Calculated properties

According to PBEsol, the titanium palladium silicide TiPdSi2 (Pmn21) has a mean atomic volume of 14.1 Å3/atom.
At the PBEsol level, rutile-type RuO2 (100) (11.2 Å film) shows a specific surface energy of 1.67 J m-2.
At the PBEsol level, a neutral O vacancy in ferroelectric LiTaO3 (R3c) (40-atom cell) shows a mean radial shift ⟨Δr⟩ of the defect's first neighbours (negative if inward) of 0.024 Å and a max. displacement of host atoms of 0.114 Å.
At the LDA level, cotunnite-type CaF2 (010) (7.1 Å film) shows an electron affinity of 0.94 eV.
According to PBE, La6PbSn (P4/mmm) has a ΔEf of -0.43 eV per atom.
According to RPBE, Li2Pd3SN8 (R-3m) (remark: doubtful: it includes the strain energy of another functional's geometry) has a ΔEf of 0.97 eV per atom.
According to r2SCAN, D022 TaAl3 (I4/mmm) has a mean atomic volume of 15.6 Å3/atom. As measured, it has a volume of 15.75 Å³/atom (293 K, diffraction).
According to HSE06, the hafnium tin sulfide HfSnS4 (P2/m) has a calculated minimum direct band gap of 1.547 eV.
According to r2SCAN+rVV10, the Ti-V-Co-Sn compound TiVCo4Sn2 (P4/mmm) has a DOS near EF (about ±0.4 eV) of 0.352 states/eV per atom, a spin polarization near the Fermi level of 96.08 % and a maximum site-projected spin moment of 1.204 μ_B.
According to PBEsol, ZnCdGeSiO6 (Pc) has a mean atomic volume of 9.4 Å3/atom.
At the PET-OMat-S (machine-learned potential) level, a neutral arsenic vacancy (V_{As}) in Mg2AsH (P4/mmm) (32-atom cell, from the pure elements) shows an E_f of 3.21 eV.
At the PBEsol level, a substitutional iodine impurity at the tellurium site (I_{Te}) (site 1 of 4) in HgZn3S2Te2 (P3m1) (1 in 12) shows a lattice constant a of 4.154 Å, a c-axis length of 27.23 Å, an average nearest-neighbor distance at the 4-coordinate dopant site of 2.924 Å and a volume change per atom of 1.389 %.
At the rSCAN level, a neutral arsenic vacancy (V_{As}) in C2As2Te (P-3m1) (35-atom cell) shows a DOS near EF (about ±0.4 eV) of 0.253 states/eV per atom.
According to PBE, a neutral Bi-on-Sn antisite in a sheet of SnBiSbTe4 (28-atom cell) (remark: doubtful: the moment doesn't fit the electron count, so bands are partly filled on this k-mesh) has a cell spin magnetic moment of 0.725 μ_B and a maximum site-projected spin moment of 0.079 μ_B.
According to PBE, the scandium aluminum indium oxide Sc2AlInO6 (R3) (remark: doubtful) has a direction-averaged hole mass mh (harmonic mean) of 1.858 m0.
According to WC, the bismuth niobium vanadium oxide Bi2NbVO8 (I-4m2) (remark: doubtful: it includes the strain energy of another functional's geometry) has an energy of mixing ΔE_mix (reference states: BiVO4 and BiNbO4, both in space group I41/amd) of 1.593 meV atom⁻¹.